Simulation summary

| Compound | Space group | System | Theory | Remark | Result | measured |
|---|---|---|---|---|---|---|
| ReSSe | - | sheet, on the lattice of WSSe | DFT (PBE) | - | net magnetization 0.20 μB/atom | - |
| PbSiGe₂ | P-4m2, tetragonal | - | DFT (PBEsol) | doubtful: differences from other cells or methods may come from unequal k-meshes, smearings or other settings | K0 56 GPa | - |
| LuYAl₂O₆ | P4/mmm, tetragonal | - | DFT (r2SCAN) | doubtful: it includes the strain energy of another functional's geometry | heat of formation -3.53 eV/atom | - |
| Mg4TeSe3 | P-43m | - | MACE-MPA-0 (machine-learned potential) | - | heat of formation -1.16 eV/atom | - |
| Al₅InGa₂Sb₂As₆ | Pm, monoclinic | - | DFT (PBEsol) | - | me* 0.07 m0 | - |
| Pb₂SSe | R-3m, rhombohedral | - | DFT (PBEsol) | - | elastic tensor component C33 81.20 GPa; elastic tensor component C44 49.30 GPa; Poisson's ratio (Voigt–Reuss–Hill average) 0.267; vL (polycrystal) 3.497 km/s; polycrystalline transverse sound velocity 1.973 km/s; Debye temperature from elastic wave velocities 217.7 K | - |
| AuZnP₃ | C2/m, monoclinic | - | DFT (PBEsol) | - | near-Fermi-level density of states (DOS, window half-width ≈ 0.2 eV) 0.246 states/eV per atom | - |
| Zr₃W₃C₅ | Cm, monoclinic | - | vdW-DF2 | doubtful: it includes the strain energy of another functional's geometry | heat of formation -0.44 eV/atom | - |
| Mo₂S₃Se | P3m1, trigonal | - | HSE06@PBE | - | computed band-gap energy 1.16 eV | Mo2S3Se (alloy, P63/mmc): optical gap = 1.79 eV (1 layer, photoluminescence) |
| rutile SnO₂ | P4₂/mnm, tetragonal | -1.2% biaxial strain in the (110) plane | WC | - | computed band-gap energy 0.77 eV | unstrained SnO2 (rutile, P42/mnm): band gap = 3.8 eV (powder, UV-vis-NIR diffuse reflectance) |
| Cs2KAgF6 | Fm-3m | - | rSCAN | doubtful: it includes the strain energy of another functional's geometry | heat of formation -2.28 eV/atom | - |
| Hf₄TiCN₄ | R3m, rhombohedral | -4.5% biaxial strain in the (10-10) plane | DFT (PBE) | - | volume 10.8 Å³/atom | - |
| MgCd₃Zn₄O₈ | Pm, monoclinic | +2.25% uniaxial strain along [001] | DFT (PBEsol) | doubtful: the gap is so narrow that the bands may be inverted | directional harmonic mean hole mass ⟨1/mh*⟩⁻¹ 0.254 m0 | - |
| Zn₂SeTe | P3m1, trigonal | - | Stillinger-Weber (force field) | - | volume 25.6 Å³/atom | - |
| CdHg₂SeTe₂ | P3m1, trigonal | +5.4% shear strain between [1-100] and [11-20] | hybrid DFT (HSE06) | doubtful: the gap is so narrow that the bands may be crossed or inverted | computed band-gap energy 0.14 eV | - |
| AgInSe₂ | R-3m, rhombohedral | - | DFT-LDA | - | volume 21.4 Å³/atom | AgInSe2 (I-42d): volume = 27.27 Å³/atom (diffraction) |
| SiGe | Pmma, orthorhombic | +2.4% biaxial strain in the (100) plane | Tersoff (force field) | without LO-TO splitting | highest-frequency Γ mode without LO–TO splitting 496 cm⁻¹ | Si0.5Ge0.5 (diamond-type random alloy, Fd-3m): highest zone-centre phonon = 490 cm⁻¹ (film, 300 K, Raman scattering) |
| Hg₄Zn₄S₇Se | P3m1, trigonal | -3% uniaxial strain along [0001] | hybrid DFT (HSE06) | doubtful: it includes the strain energy of another functional's geometry | E(ε) − E(0) 1.798 meV per atom | - |
| zinc-blende VN | F-43m | - | DFT (PBE) | not the ground state | density of states at the Fermi level 1.182 states/eV per atom; average electron speed at the Fermi level 2.541 10⁵ m/s; degree of spin polarisation around EF 55.61 %; maximum site-projected spin moment 0.774 μ_B; relative energy E_rel vs. the WC-type polymorph 324.3 meV per atom | - |
| Sn₃Ge₄Te₇ | C2/m, monoclinic | +3% biaxial strain in the (010) plane, other dimensions held | DFT (r2SCAN) | doubtful | E(ε) − E(0) 14.90 meV per atom | - |
| LiCaSnNbO6 | F-43m | - | r²SCAN+rVV10 | - | computed minimum direct energy gap 3.973 eV | - |
| Cu₂NiAg | F-43m, cubic | - | DFT (PBEsol) | - | near-Fermi-level density of states (DOS, window half-width ≈ 0.2 eV) 0.470 states/eV per atom; average electron speed at the Fermi level 5.681 10⁵ m/s | - |
| antiperovskite Na₃OCl | - | -2% biaxial strain in the (001) plane | DFT-LDA | - | computed band-gap energy 2.23 eV | - |
| MgCdZnS₃ | P3m1, trigonal | - | mBJ | - | me* 0.32 m0 | - |